First-principles data

Within r²SCAN, GdNb2O6 in P-1 is found to have a formation enthalpy of -3.12 eV atom⁻¹.
Within r2SCAN+rVV10, Li2Al2GeTe6 in C2 is found to have a formation enthalpy of -0.59 eV atom⁻¹.
Within rev-vdW-DF2, CO2 in Pnma is found to have a formation enthalpy of -1.35 eV atom⁻¹.
Within r²SCAN, Ag12AuV11F72 in P2/m is found to have a formation enthalpy of -2.44 eV atom⁻¹.
Mn16Ni47B in I4/mmm was studied in r²SCAN, where its formation enthalpy equals -0.19 eV atom⁻¹.
AcIrSe3 in Pnma was studied in r2SCAN+rVV10, where its formation enthalpy equals -1.35 eV atom⁻¹.
Within r²SCAN, ordered AgTa0.5Nb0.5O3 in C2/m is found to have a formation enthalpy of -2.17 eV atom⁻¹.
Within r²SCAN, Ta2Au2Al2C in P-3m1 is found to have a formation enthalpy of -0.44 eV atom⁻¹.
Within r²SCAN, Al2SiO5 in C2/c is found to have a formation enthalpy of -3.05 eV atom⁻¹. As measured, Al2SiO5 (sillimanite, Pnma) has a formation enthalpy of -2584 kJ/mol, or -3.3482 eV/atom (298 K, optimised to fit calorimetry and reversal experiments, calorimetry plus phase equilibria).
Within r²SCAN, ZnAl2SnP4 in I-4 is found to have a formation enthalpy of -0.51 eV atom⁻¹.
La5YSc4Al5SiO23N in P1 was studied in HSE06, where its formation enthalpy equals -3.41 eV atom⁻¹.
Within r²SCAN, HfMo2O8 in R-3 is found to have a formation enthalpy of -2.50 eV atom⁻¹.
Within r²SCAN, Ca2Mo3O8 in P63mc is found to have a formation enthalpy of -2.51 eV atom⁻¹.
LaNiSi2 in Cmcm was studied in r²SCAN, where its formation enthalpy equals -0.83 eV atom⁻¹.
Within HSE06, Cs2HfW2TeO12 in C2/m is found to have a formation enthalpy of -2.17 eV atom⁻¹.
AgNbO3 in R-3 was studied in r2SCAN+rVV10, where its formation enthalpy equals -2.11 eV atom⁻¹.
Within r2SCAN+rVV10, SiS2 in P42/nmc is found to have a formation enthalpy of -0.70 eV atom⁻¹. Experiment gives SiS2 (Ibam) a formation enthalpy of -250.6 kJ/mol (298 K).
Within r²SCAN, 2H-CuScO2 in P63/mmc is found to have a formation enthalpy of -2.59 eV atom⁻¹.
Tl4Ti3O8 in P-3m1 was studied in r²SCAN, where its formation enthalpy equals -2.28 eV atom⁻¹.
Within r²SCAN, Nb5B2HSe in I4/mcm is found to have a formation enthalpy of -0.61 eV atom⁻¹.
Within r²SCAN, Hf4GeB6 in P-6m2 is found to have a formation enthalpy of -0.97 eV atom⁻¹.
Within r2SCAN+rVV10, ScTe in P63/mmc is found to have a formation enthalpy of -1.35 eV atom⁻¹.
CsAg2CdAlS4 in P2/c was studied in r2SCAN+rVV10, where its formation enthalpy equals -0.83 eV atom⁻¹.
Within r2SCAN+rVV10, ordered Hg0.75Zn0.25F in R-3 is found to have a formation enthalpy of -1.49 eV atom⁻¹.
Rb2TeCl4 in I4/mmm was studied in r2SCAN+rVV10, where its formation enthalpy equals -1.61 eV atom⁻¹.
Within r²SCAN, ZnGe2P2 in I41/amd is found to have a formation enthalpy of -0.18 eV atom⁻¹.
Within r2SCAN+rVV10, CaSi2O5 in Pnma is found to have a formation enthalpy of -3.15 eV atom⁻¹. Measurements on CaSi2O5 (P-1) find a formation enthalpy of -2483 kJ/mol, or -3.217 eV per atom (by high-temperature oxide melt calorimetry).
Li6O2Te in P-31m was studied in HSE06, where its formation enthalpy equals -1.64 eV atom⁻¹.
BaZrGe3O9 in P-6c2 was studied in r²SCAN, where its formation enthalpy equals -2.48 eV atom⁻¹.
Within r²SCAN, NiTa3S6 in P6322 is found to have a formation enthalpy of -1.15 eV atom⁻¹.
Within r²SCAN, Gd3O(CO3)3(OH) in C2 is found to have a formation enthalpy of -2.46 eV atom⁻¹.
MgPt2Sn3 in Pn-3m was studied in r²SCAN, where its formation enthalpy equals -0.65 eV atom⁻¹.